Computed values

orthorhombic Ti$_8$CN$_3$ in C222, biaxially strained by +1% in the (001) plane
functional: GFN1-xTB (tight binding)
E(ε) − E(0): 2.445 meV/atom
half-trace of the in-plane stress tensor (compression negative): 2.673 GPa

cubic ordered Al$_{0.25}$In$_{0.75}$P in P$\bar{4}$3m, at the lattice parameters of AlIn$_3$As$_4$
functional: PBEsol
calculated minimum direct energy gap: 0.376 eV
measured: Al0.25In0.75P (alloy, P63mc): band gap 2.05 eV (nanostructure, 300 K, cathodoluminescence)

K2CO3 in P63/mmc, +1.5% uniaxial strain along [0001]
functional: PBE
E(ε) − E(0): 0.094 meV/atom
uniaxial stress (tension positive): 0.282 GPa

trigonal ordered In$_{0.5}$Al$_{0.5}$Sb in P3m1
functional: PET-OMat-S+D3(BJ) (machine-learned potential)
formation enthalpy: -0.03 eV per atom

rock-salt ScSb in Fm-3m
functional: PBE
lattice parameter a: 5.891 Å
volumetric mass density: 5.418 g/cc
mean nearest-neighbour distance: 2.945 Å
measured: a = 5.859 Å (NaCl type)

rhombohedral CsScCl$_4$ in R$\bar{3}$m
functional: PBEsol
remark: doubtful
average electron effective mass: 2.74 mₑ

orthorhombic Zr$_2$HfO$_6$ in Immm
functional: WC
calculated minimum direct energy gap: 3.571 eV

orthorhombic HfWV$_2$O$_8$ in Cmmm, ferromagnetic (110) planes stacked antiferromagnetically
functional: PBE
volume: 11.2 Å^3/atom

tetragonal Mn$_3$BN$_3$ in P4/mmm
functional: rVV10
magnetic moment: 1.37 μB/atom

YPtSb in F-43m, +1% biaxial strain in the (001) plane
functional: PBE
E(ε) − E(0): 2.412 meV/atom
half-trace of the in-plane stress tensor (compression negative): 1.566 GPa

orthorhombic ZnPdO$_2$ in Pmna, biaxially strained by +2% in the (010) plane
functional: MACE-MPA-0 (machine-learned potential)
volume: 12.6 Å^3/atom

monoclinic CoNi$_3$GeSi$_3$ in Pm
functional: MACE-MPA-0 (machine-learned potential)
softest optical mode frequency at q = 0 (negative if unstable): 132.8 1/cm